Formula & Space group & Functional & Average volume per atom [Å³ per atom] & expt. \\
\hline
Ca2LaSi4 & Immm & r²SCAN & 22.7 & - \\
RbSbB2O6 & Pmn21 & r²SCAN & 13.3 & RbSbB2O6 (Cc): volume 12.67 Å³/atom (293 K, diffraction) \\
Ca$_3$Cu$_3$Ga$_8$ & Immm, orthorhombic & r²SCAN & 17.8 & - \\
SrAgBi$_2$ & I4/mmm, tetragonal & r2SCAN+rVV10 & 28.9 & - \\
ZrCrP & P4/nmm, tetragonal & r²SCAN & 15.4 & - \\
ZrCo$_4$Ag & F$\bar{4}$3m, cubic & r²SCAN & 13.4 & - \\
HgRu(SO$_4$)$_2$ & P$\bar{1}$, triclinic & r²SCAN & 13.8 & - \\
Ir$_5$In$_6$ & Immm, orthorhombic & r²SCAN & 17.9 & - \\
Pd$_2$Pt$_8$Ge & C2/m, monoclinic & r²SCAN & 15.2 & - \\
Na3SiH7 & C2/m & r²SCAN & 10.9 & - \\
Pu(OH)$_2$Br & P2$_1$/m, monoclinic & r2SCAN+U & 13.5 & - \\
Sr$_2$RhPd$_4$Sb$_3$ & P$\bar{4}$m2, tetragonal & r²SCAN & 22.0 & - \\
ReTe$_2$ (rhenium ditelluride) & P$\bar{1}$, triclinic & r2SCAN+rVV10 & 25.8 & - \\
Cs$_2$TiPo$_3$ & Cmcm, orthorhombic & r2SCAN+rVV10 & 44.3 & - \\
Sc$_2$Ru$_4$Ga$_3$ & C2/m, monoclinic & r²SCAN & 15.1 & - \\
CaB$_{12}$Cl$_{12}$ & C2/c, monoclinic & r2SCAN+rVV10 & 19.8 & - \\
NiTe$_4$O$_{12}$ & P1, triclinic & r2SCAN+U & 12.3 & - \\
BaAu$_4$As$_3$ & P4/mmm, tetragonal & r²SCAN & 22.1 & - \\
telluronevskite (Bi$_3$TeSe$_2$) & - & r2SCAN+rVV10 & 31.7 & - \\
K$_2$GeSe$_4$ & P2$_1$/c, monoclinic & r2SCAN+rVV10 & 29.7 & - \\
Co$_3$RhAs$_4$ & Pm, monoclinic & r²SCAN & 13.9 & - \\
FrCm$_2$F$_8$ & C2/m, monoclinic & r²SCAN & 16.5 & - \\
HgCd$_2$Cl$_6$ & C2/m, monoclinic & r2SCAN+rVV10 & 24.9 & - \\
Rb$_4$PoSe & P4/mmm, tetragonal & r2SCAN+rVV10 & 47.9 & - \\
C$_{16}$H$_{13}$NO$_2$S & Cc, monoclinic & r2SCAN+rVV10 & 9.6 & - \\
AuSn$_3$ & I$\bar{4}$2m, tetragonal & r²SCAN & 24.9 & - \\
Y$_2$CO & C2/c, monoclinic & r²SCAN & 15.3 & - \\
CeOsGe3 & I4mm & r²SCAN & 19.8 & - \\
Y$_5$Bi & Cmmm, orthorhombic & r²SCAN & 31.1 & - \\
Y2Mo4Si3C3 & C2/c & r²SCAN & 14.1 & - \\
Fe$_3$Si (triiron silicide) & Pm$\bar{3}$n, cubic & r²SCAN & 11.6 & Fe3Si (Fm-3m): volume 11.34 Å³/atom (diffraction) \\
Zr2GaN & R3m & r²SCAN & 16.1 & - \\